DFT results

DFT-PBEsol predicts that rhombohedral Ag$_{3}$TaS$_{3}$Te (R3m, rhombohedral) has an ε(0) of 6.0.

HSEsol gives monoclinic Cu$_{2}$ZnSi$_{2}$ (C2/m, monoclinic) (biaxial ε$_{∥}$ = +1%, (001) plane) a calculated energy gap of 0.00 eV.

PBEsol+SOC predicts that TlAt (Fm-3m) has a volume of 42.1 A^3/atom.

HSE12s gives cubic Sr$_{2}$FeWO$_{6}$ (Fm$\bar{3}$m, cubic) (ferromagnetic) (remark: doubtful: the run may have ended in a false, metastable or unconverged electronic or spin state) a net magnetization of 0.00 μ_B/atom.

hybrid DFT (HSE06) predicts that tetragonal YScGa$_{6}$ (P4/mmm, tetragonal) has a calculated energy gap of 0.00 eV.

DFT (r2SCAN) predicts that fcc Pt has a volume of 15.3 A^3/atom. As measured, Pt (Fm-3m) has a volume of 15.09 Å³/atom (diffraction).

r2SCAN+rVV10 predicts that HfCr3Al2C2 (P3m1) has a ΔH$_{f}$ of -0.18 eV per atom.

DFT (LDA) gives tetragonal Cd$_{5}$Cu (P4/mmm, tetragonal) a DOS within ~0.2 eV of E$_{F}$ of 0.362 states/eV per atom.

GAM gives monoclinic Fe$_{2}$CuPdTe$_{8}$ (C2/m, monoclinic) a DOS within ~0.4 eV of E$_{F}$ of 0.748 states/eV per atom, a degree of spin polarisation around E$_{F}$ of -33.97 % and a largest single-site spin moment (m$_{max}$) of 1.470 μB.

MACE-MPA-0 (machine-learned potential) gives tetragonal YHfPt$_{6}$ (P4/mmm, tetragonal) a bulk modulus K of 218 GPa.

DFT (r2SCAN) gives orthorhombic TaCoAg (Cmcm, orthorhombic) (+1.6% strain along [010], no Poisson relaxation) a DOS within ~0.2 eV of E$_{F}$ of 0.570 states/eV per atom, an energy relative to the unstrained structure of 2.164 meV atom⁻¹ and a σ (uniaxial, tension positive) of 2.953 GPa.

r2SCAN+D3(BJ) predicts that monoclinic As$_{2}$SSe$_{2}$ (C2/m, monoclinic) has a reflectance (589 nm) of 44.81 %, a n(589 nm) of 4.429, a k at 589 nm of 1.620 and a k at 193 nm of 2.043. Experiment gives As2SSe2 (amorphous) a refractive index of 2.7 (at 1550 nm).

hybrid DFT (HSE06) gives AlB2-type CrB$_{2}$ ((0001)-plane biaxial strain: +3%, cell clamped out of plane) a calculated energy gap of 0.00 eV. Experimentally, unstrained CrB2 (P6/mmm) has a band gap of 0 eV (a metal, no gap).

DFT (r2SCAN) gives trigonal CaMgHg$_{2}$Al$_{2}$ (P$\bar{3}$m1, trigonal) a calculated density of 6.602 g cm⁻³, a mean NN distance of 2.821 Å, a lattice parameter a of 4.569 Å, a c lattice constant of 7.227 Å and a mean bond length between the Hg site and its 3 nearest neighbours of 2.639 Å.

r2SCAN+D3(BJ) gives C6H8N2O2 (P21/c) (at 0.5 GPa) a calculated energy gap of 2.34 eV.

DFT (r2SCAN) gives trigonal CdHg$_{3}$Zn$_{4}$Se$_{8}$ (P3m1, trigonal) a G$_{Hill}$ of 19.38 GPa, a modulus of elasticity (Hill average) of 52.13 GPa, a second-order elastic constant C$_{11}$ of 80.08 GPa, a second-order elastic constant C$_{12}$ of 43.39 GPa and a second-order elastic constant C$_{13}$ of 38.90 GPa.

hybrid DFT (HSE06) gives monoclinic BaSr$_{2}$Cd$_{3}$O$_{6}$ (C2, monoclinic) a calculated E$_{g}$^dir of 2.846 eV.

HSE06+D3(BJ) gives C4H12F2CuN20 (P4nc) a G$_{Hill}$ of 15.89 GPa, a modulus of elasticity (Hill average) of 39.46 GPa, a second-order elastic constant C$_{11}$ of 63.72 GPa, a second-order elastic constant C$_{12}$ of 36.72 GPa, a second-order elastic constant C$_{13}$ of 12.01 GPa and a second-order elastic constant C$_{33}$ of 23.23 GPa.

DFT (r2SCAN) gives orthorhombic LaRuSi$_{2}$ (Cmcm, orthorhombic) a volume of 19.4 A^3/atom.

DFT-PBEsol gives CrBi4Te7 (C2/m) a calculated energy gap of 0.00 eV.

DFT (r2SCAN) gives monoclinic Sn$_{2}$PTeSe$_{3}$ (C2, monoclinic) a calculated energy gap of 0.00 eV.

MVS predicts that NaAg3HfTe4 (P-43m) has a conduction-band effective mass of 1.27 m₀.

hybrid DFT (HSE06) gives hexagonal Ti$_{2}$ZrRuN$_{4}$ (P$\bar{6}$m2, hexagonal) a volume of 10.3 A^3/atom.

r2SCAN+D3(BJ) gives rhombohedral HfZrTaSe$_{6}$ (R3, rhombohedral) a lattice parameter a of 6.341 Å, a c lattice constant of 18.61 Å, a calculated density of 7.106 g cm⁻³ and a mean NN distance of 2.619 Å.

hybrid DFT (HSE06) predicts that rhombohedral CsClF$_{6}$ (R$\bar{3}$m, rhombohedral) has a calculated E$_{g}$^dir of 4.690 eV and a median optical transition energy E$_{med}$ of 9.047 eV.

DFT-PBEsol gives KYbBr3 (Pm-3m) (remark: 4f levels left out) a G$_{Hill}$ of 12.46 GPa, a modulus of elasticity (Hill average) of 32.09 GPa, a second-order elastic constant C$_{11}$ of 60.73 GPa, a second-order elastic constant C$_{12}$ of 7.45 GPa and a second-order elastic constant C$_{44}$ of 7.07 GPa.

DFT-PBEsol gives orthorhombic MnFe$_{5}$GeGa (Amm2, orthorhombic) a lattice parameter a of 4.096 Å, a b of 5.079 Å, a c lattice constant of 8.793 Å, a calculated density of 8.652 g cm⁻³, a mean NN distance of 2.462 Å and a shortest bond length from Fe to its first coordination sphere of 2.431 Å.

DFT-PBEsol gives orthorhombic AlGaS$_{2}$Te (Pmm2, orthorhombic) (+3% shear deformation between [100] and [001]) (remark: doubtful) a conduction-band effective mass of 0.45 m₀.

DFT (LDA) predicts that cubic Co$_{2}$GaGe (Fm$\bar{3}$m, cubic) (constrained to the Co$_{2}$AlGe lattice) has a DOS within ~0.2 eV of E$_{F}$ of 0.569 states/eV per atom, a mean Fermi speed of 3.516 10⁵ m/s, a degree of spin polarisation around E$_{F}$ of 3.58 % and a largest single-site spin moment (m$_{max}$) of 0.545 μB.

DFT-PBEsol gives orthorhombic LaSc$_{3}$O$_{6}$ (Imm2, orthorhombic) (biaxial ε$_{∥}$ = +0.5%, (010) plane) a calculated E$_{g}$^dir of 3.550 eV.

OFR2 gives Nb2PtPd3 (Pmm2) (remark: doubtful: it includes the strain energy of another functional's geometry) a ΔH$_{f}$ of -0.53 eV per atom.

WC gives trigonal Co$_{2}$In$_{3}$ (P$\bar{3}$m1, trigonal) a DOS within ~0.2 eV of E$_{F}$ of 0.917 states/eV per atom, a degree of spin polarisation around E$_{F}$ of -29.32 % and a largest single-site spin moment (m$_{max}$) of 0.399 μB.